Calculated properties

Cd2SeTe (P3m1, no. 156), +0.75% biaxial strain in the (0001) plane; bond-order (force field); cell volume per atom: 31.0 Å³/atom
cubic perovskite barium titanate, +1.5% uniaxial strain along [110]; DFT-PBEsol; density: 6.082 g cm⁻³; ⟨d_NN⟩: 2.156 Å; shortest O nearest-neighbour distance: 1.983 Å; longest O–neighbour distance in the first coordination sphere: 2.004 Å; strain averaged over the two transverse directions: -0.330 %; vs experimental value: unstrained BaTiO3 (cubic perovskite, Pm-3m): density 6 g/cm³
rocksalt barium sulfide; DFT-PBE; cell volume per atom: 34.1 Å³/atom; vs experimental value: volume 32.58 Å³/atom (diffraction)
RuNiCu (P3m1); PET-OMat-S (machine-learned potential); c44: 76.61 GPa; polycrystalline Poisson's ratio ν (Hill average): 0.299; isotropic aggregate V_P: 5.654 km s⁻¹; shear sound speed (polycrystalline): 3.030 km s⁻¹; Debye temperature from elastic wave velocities: 435.9 K
LiSbS2 (C2/c); DFT-PBEsol; relative energy vs. the R3m polymorph: -165.0 meV/atom
Nb2TiMoO8 (Cm); HSE06+D3(BJ)-ATM (remark: not the ground state); largest atomic spin magnetic moment: 1.121 Bohr magnetons
Mn2FeNi3 (Pmmm, no. 47); PET-OMat-S (machine-learned potential); enthalpy of formation: -0.03 eV per atom
greenockite (cadmium sulfide); PET-OMat-S (machine-learned potential); bulk modulus B_0: 53 GPa; vs experimental value: bulk modulus 62 GPa